Task: estimate the HSEsol result for IrYGe2 in Cmcm (at 9 GPa).
Answer: density of electronic states g(E) within roughly 0.2 eV on either side of the Fermi level 0.327 states/eV per atom

Task: estimate the SevenNet-l3i5 (machine-learned potential) result for Co4RhRu in C2/m (remark: without LO-TO splitting).
Answer: top zone-centre optical mode 430 1/cm

Q: What does DFT (PBEsol) give for FeCo2In in P4/mmm?
A: The density of electronic states g(E) within roughly 0.2 eV on either side of the Fermi level is 0.547 states/eV per atom, the ⟨vF⟩ is 3.333 10⁵ m/s, the spin polarisation near the Fermi level is -19.89 %, the maximum site-projected spin moment is 2.836 μB, the magnetocrystalline anisotropy energy (MAE, easy axis positive) is -0.060 meV atom⁻¹ and the magnetocrystalline anisotropy energy density (positive for an easy axis) is -0.756 MJ/m³.

Q: What does DFT-LDA give for Al4Ga2P3As3 in Cm?
A: The theoretical band gap Eg is 1.28 eV.

Task: estimate the WC result for Rh2MnY in P4/mmm.
Answer: density of electronic states g(E) within roughly 0.2 eV on either side of the Fermi level 0.553 states/eV per atom, ⟨vF⟩ 3.861 10⁵ m/s, spin polarisation near the Fermi level 34.68 %, maximum site-projected spin moment 3.685 μB, magnetocrystalline anisotropy energy (MAE, easy axis positive) -0.073 meV atom⁻¹ and magnetocrystalline anisotropy energy density (positive for an easy axis) -0.723 MJ/m³

Q: What does CHGNet 0.3.0 (machine-learned potential) give for CaRu2S5O in Cm (+1% uniaxial strain along [100])?
A: The cell volume per atom is 17.1 Å³ per atom.

When S (C2/c) at ambient pressure is measured, the volume is 24.55 Å³/atom (163 K, diffraction).
Q: What does DFT-LDA give for sulfur in C2/c (at 6 GPa)?
A: The cell volume per atom is 18.0 Å³ per atom.

Task: estimate the hybrid DFT (HSE06) result for CuBaPS4 in I-4 (+1.5% biaxial strain in the (001) plane).
Answer: cell volume per atom 26.8 Å³ per atom

Q: What does MACE-MPA-0+D3(BJ) (machine-learned potential) give for ScGaO3 in Pmn21?
A: The E_f is -2.70 eV per atom.

Q: What does PET-OMat-S (machine-learned potential) give for dimanganese nitride in P42/mnm?
A: The minimum optical phonon frequency ω_min at the Γ point (imaginary modes negative) is -223.2 1/cm.

Q: What does rSCAN give for Sc3Sn in Pm-3m?
A: The cell volume per atom is 22.9 Å³ per atom.

Task: estimate the DFT (PBEsol) result for CdGeTe2 in P4/mmm.
Answer: E_f -0.17 eV per atom

Q: What does SevenNet-l3i5 (machine-learned potential) give for Al4Pt2V in R-3m (+1% uniaxial strain along [1-100]) (remark: not the ground state)?
A: The cell volume per atom is 15.5 Å³ per atom.

Q: What does sX-LDA give for HfWN2 in P-6 (-0.8% biaxial strain in the (10-10) plane)?
A: The theoretical band gap Eg is 0.00 eV.

Q: What does DFT (PBEsol) give for AuV in P4/mmm (+3% uniaxial strain along [001])?
A: The theoretical band gap Eg is 0.00 eV.

Task: estimate the DFT (PBEsol) result for Ni5AgCu4Bi2 in Cm.
Answer: E_f 0.18 eV per atom

Q: What does r2SCAN+rVV10 give for Pt7Ag in Fm-3m (remark: doubtful)?
A: The density of electronic states g(E) within roughly 0.2 eV on either side of the Fermi level is 1.200 states/eV per atom.

Task: estimate the DFT (PBEsol) result for RhCo2Fe in I4/mmm.
Answer: minimum optical phonon frequency ω_min at the Γ point (imaginary modes negative) 177.6 1/cm

Task: estimate the DFT (r2SCAN) result for Bi2LaCu2Ag in P-3m1.
Answer: E_f -0.28 eV per atom

Q: What does DFT (PBEsol) give for Bi6TeO12 in R-3?
A: The ε(0) is 32.4.

Q: What does MACE-MPA-0 (machine-learned potential) give for titanium orthosilicate in Cmmm?
A: The minimum optical phonon frequency ω_min at the Γ point (imaginary modes negative) is 174.6 1/cm.

In experiments on BaZrO3 (Pm-3m), the band gap is 5.0 eV (perovskite, powder, optical spectroscopy).
Q: What does DFT (r2SCAN) give for cubic BaZrO3 in Pm-3m?
A: The theoretical band gap Eg is 3.73 eV.

Q: What does DFT (PBEsol) give for AgPd2Cr in P4/mmm?
A: The density of electronic states g(E) within roughly 0.2 eV on either side of the Fermi level is 0.808 states/eV per atom, the ⟨vF⟩ is 3.128 10⁵ m/s, the spin polarisation near the Fermi level is 72.43 %, the shear modulus (VRH average) is 71.30 GPa, the Young's modulus E in the Hill approximation is 186.4 GPa and the elastic stiffness coefficient c11 is 228.7 GPa.

Task: estimate the MACE-MPA-0 (machine-learned potential) result for Co3Si in P63/mmc (-1.5% uniaxial strain along [1-100]).
Answer: total energy per atom referenced to zero strain 1.518 meV atom⁻¹ and σ (uniaxial, tension positive) -3.047 GPa

Q: What does hybrid DFT (HSE06) give for Ni3TiSiGe in P-6m2 (at 6 GPa)?
A: The theoretical band gap Eg is 0.00 eV.

Task: estimate the vdW-DF-cx result for indium suboxide in R-3m (remark: doubtful: it includes the strain energy of another functional's geometry).
Answer: E_f -0.75 eV per atom

Q: What does SCAN give for Al5In2P3As4 in R3m?
A: The CBM effective mass is 0.34 mₑ.

Task: estimate the rev-vdW-DF2 result for TiWZr2Te8 in C2/m (-4.5% biaxial strain in the (100) plane, other dimensions held).
Answer: density of electronic states g(E) within roughly 0.4 eV on either side of the Fermi level 0.573 states/eV per atom, total energy per atom referenced to zero strain 42.49 meV atom⁻¹ and average in-plane stress (tensile positive) -6.006 GPa

Task: estimate the DFT (r2SCAN) result for YCoF6 in R-3 (remark: doubtful: the average over energy may be far from the value at the Fermi level itself, and can even change the other way).
Answer: density of electronic states g(E) within roughly 0.2 eV on either side of the Fermi level 0.676 states/eV per atom

Task: estimate the BEEF-vdW result for TaV3B4 in Cm (Cm order).
Answer: theoretical band gap Eg 0.00 eV

Task: estimate the hybrid DFT (HSE06) result for BaSr2CaTe4 in P2/m.
Answer: theoretical Eg (direct) 2.258 eV and hole eff. mass (directional harmonic avg.) 0.345 mₑ

As measured, C6Cl4O2 (P21/c) at ambient pressure has a volume of 16.71 Å³/atom (123 K, diffraction).
Task: estimate the HSE06+D3(BJ) result for chloranil (C6Cl4O2) (at 1.5 GPa).
Answer: cell volume per atom 15.4 Å³ per atom